DFT results

Q: What does r2SCAN+U give for Fe2BP3O12 (space group P63/m, No. 176)?
A: The lattice parameter a is 8.037 angstrom and the unit cell dimension c is 7.440 angstrom.
In the lab, it shows a = 8.031, c = 7.409 Å (293 K, diffraction).

Task: estimate the r2SCAN+D3 result for hexagonal Sc3In (space group P63/mmc).
Answer: formation energy per atom -0.40 eV per atom

Q: What does SCAN give for AlB2-type magnesium diboride?
A: The lattice parameter a is 3.062 angstrom and the unit cell dimension c is 3.491 angstrom.
Experiment gives it a = 3.086, c = 3.524 Å (hexagonal AlB2-type, ceramic, X-ray diffraction).

Task: estimate the B3LYP result for Nowotny chimney-ladder Mn15Si26.
Answer: volume per atom 12.7 Å3/atom
In experiments on Mn15Si26 (I-42d), the volume is 12.18 Å³/atom (diffraction).

Q: What does RPBE give for bcc molybdenum?
A: The polycrystalline shear modulus G is 116 GPa, the polycrystalline elastic modulus E is 300 GPa, the aggregate Poisson's ratio is 0.300, the stiffness matrix element C11 is 448 GPa, the stiffness matrix element C12 is 152 GPa and the stiffness matrix element C13 is 152 GPa.
In the lab, it shows a shear modulus of 117 GPa (297 K), a Young's modulus of 324 GPa (wire), a Poisson's ratio of 0.293 (fiber), a C11 of 460 GPa (bcc) and a C12 of 176 GPa (single crystal, 293 K, ultrasonic).

Task: estimate the revPBE+D3 result for rock-salt ZrC (space group Fm-3m).
Answer: vL 8.31 km s⁻¹, transverse acoustic velocity 5.08 km s⁻¹ and θ_Debye 716 K
As measured, ZrC (Fm-3m) has a longitudinal speed of sound of 8.24 km/s (298 K) and a Debye temperature of 649 K (NaCl type, calorimetric).

Q: What does BLYP give for Na2In2SiS6 (space group Cc)?
A: The volume per atom is 27.7 Å3/atom.
When it is measured, the volume is 24.43 Å³/atom (293 K, diffraction).

Q: What does BEEF-vdW give for arsenic triiodide (space group R-3, No. 148)?
A: The lattice parameter a is 7.619 angstrom and the unit cell dimension c is 23.095 angstrom.
Experiment gives AsI3 (R-3) a = 7.248, c = 21.548 Å (rhombohedral).